Sr4Fe4O11 in Cmmm
functional: DFT (r2SCAN)
Weiss constant θ: -474 K

CsYb3Se4 in P6_3/mmc
functional: r²SCAN+rVV10
avg. Bader charge (Cs): 0.77 e
avg. Bader charge (Yb): 1.62 e
avg. Bader charge (Se): -1.40 e

K3Tl3MnBr8 in R-3m
functional: r²SCAN + SOC
μ_orb of Mn (spins ∥ c): 0.012 Bohr magnetons
manganese orbital moment m_orb for S ∥ a: 0.012 Bohr magnetons

B1 holmium(III) nitride, r2SCAN-optimized structure
functional: G0W0 and the Wannier-Mott model, for the lowest exciton, which may be dark or indirect
remark: estimated for the indirect exciton, with the direct one at 1.33 eV, and with the binding by the Wannier–Mott model; 4f levels left out
calculated optical band gap: 0.90 eV
experimental value: HoN (Fm-3m): smallest direct gap 1.48 eV (film, optical spectroscopy)

Sr3Ag2Fe2O5Se2 in I4/mmm
functional: r²SCAN + SOC
μ_orb of Fe (spins ∥ c): 0.018 Bohr magnetons
orbital magnetic moment of iron with spins along [110]: 0.018 Bohr magnetons

amorphous Si65Ca19La16 oxynitride with 38% N
functional: r²SCAN+U with HSE06's shift
remark: a learned potential made the glass
calculated band gap energy by the Tauc method: 4.847 eV
refractive index at 633 nm: 1.837

Li5FeBr8 in Cmmm
functional: r²SCAN + SOC
Fe orbital moment for magnetization along [0.35 1 0]: 0.070 Bohr magnetons
μ_orb of Fe (spins ∥ c): 0.062 Bohr magnetons

SrEu(OH)2I2 in Cm
functional: r²SCAN+U
Curie point Tc: 0.64 K
magnetic transition temperature (MFA): 0.88 K
Weiss constant θ: 0.88 K
spin-wave bandwidth: 0.13 meV
magnon stiffness constant D: 0.35 meV Å²
exchange stiffness constant Aex: 0.01 pJ/m

MgFeTeO6 in P312
functional: r²SCAN + SOC
magnetocrystalline anisotropy K: 1.83 MJ/m³
MCA energy: 1.1 meV per magnetic atom

Ba3(BO3)As in P63/mmc, F on O's site, in the growth that favours it most
functional: r²SCAN with HSE06 band edges
defect formation energy ΔHD,q (q = +1, EF = EV): 0.25 eV

La2Zn4Ga3Ge in P-4m2
functional: DFT (r2SCAN)
shear modulus: 34.2 GPa
Young's modulus of elasticity: 89.6 GPa
universal anisotropy: 0.31

Sr2(CN2)Cl2 in C2/m, at 600 kelvin
functional: DFT (r2SCAN)
percentage of the inverse lifetime of heat-carrying phonons due to four-phonon collisions: 15
coherence contribution to lattice thermal conductivity in percent: 14

Cu2ScInO4 in P-3m1, zirconium-on-scandium substitution (Zr_Sc), at the chemical potential limit most favorable to the defect
functional: r²SCAN with HSE06 band edges
remark: further charges may be stable
defect formation energy ΔHD,q (q = +1, EF = EV): -0.26 eV

Ag2HfF6 in P-62m, Nb on Hf's site
functional: r²SCAN with HSE06 band edges
remark: further charges may be stable
classical activation barrier to radiationless hole capture at a centre of charge 0: 0.41 eV
PL peak position for radiative hole capture by the 0 charge state: 1.71 eV

Ge3As2Te6 in R3m
functional: HSE06 + SOC
undoped a-axis Seebeck coefficient at 300 K: 46 μV K⁻¹
undoped a-axis Seebeck coefficient at 900 K: 16 μV K⁻¹
intrinsic c-axis thermopower at 300 K: 48 μV K⁻¹
intrinsic c-axis thermopower at 600 K: 52 μV K⁻¹
intrinsic c-axis thermopower at 900 K: 42 μV K⁻¹

CrPd4Au in C2/m
functional: DFT (r2SCAN)
magnitude of e²qQ/h at the Au site: 96.8 MHz
max. NQR freq. (Au): 49.7 MHz